Computed values

## ordered In0.5Al0.5As0.25Sb0.75 (space group Amm2)
MACE-MPA-0 (machine-learned potential) results
GH: 21.12 GPa
VRH Young's modulus: 55.17 GPa
highest Gamma-point phonon wavenumber of the calculated cell: 300.1 cm⁻¹
Poisson's ratio νH in the Hill approximation: 0.306
theoretical Vickers hardness (Hv, empirical model): 3.189 GPa
vL (polycrystal): 3.958 km/s

## HfSe2 (space group P-3m1), P-for-Se substitution, 5.56% P doping, -3% biaxial strain in the (0001) plane
PBE+D3(BJ) results
calculated occupied-unoccupied gap: 0.000 eV

## Pd (space group Fm-3m), (001) surface, 15.5 Å film
DFT (PBEsol) results
work function φ: 5.2 eV
expt.: Pd (fcc, Fm-3m): work function 5.12 eV

## NbLaBa2O6 (space group C2/m), (010) surface plane, 12.3-Å-thick slab
DFT (PBE) results
electron affinity: 2.5 eV

## CaSi2 (space group P4_332), neutral Si vacancy, 24-atom supercell, Si-rich conditions
SevenNet-0 (machine-learned potential) results
E_form: 0.3 eV

## RbH2CdOI3 (space group Cc), N substituting for O, 1 in 4
HSE06@PBE results
calculated max. energy gap near EF: 2.999 eV
calculated occupied-unoccupied gap: 2.999 eV
total magnetization of the cell: 1 μB
largest single-site spin moment (m_max): 0.278 μB

## cubic GeTe (space group Fm-3m)
DFT (PBE) results
average volume per atom: 28 Å³/atom
expt.: volume 27.27 Å³/atom (diffraction)

## SnAgLi2 (space group F-43m)
DFT (PBEsol) results
remark: doubtful: it includes the strain energy of another functional's geometry
formation enthalpy: -0.4 eV atom⁻¹